Computed values

With r2SCANh, we obtain for SnMn3 in P63/mmc an elastic constant C33 of 124 GPa, an elastic constant C44 of 42.1 GPa and an elastic constant C66 of 41.6 GPa. In the lab, it shows a C33 of 165.3 GPa (hexagonal kagome, antiferromagnetic, single crystal, 300 K, resonant ultrasound spectroscopy), a C44 of 52 GPa (hexagonal kagome, antiferromagnetic, single crystal, 300 K, resonant ultrasound spectroscopy) and a C66 of 50.8 GPa (hexagonal kagome, antiferromagnetic, single crystal, 300 K, resonant ultrasound spectroscopy).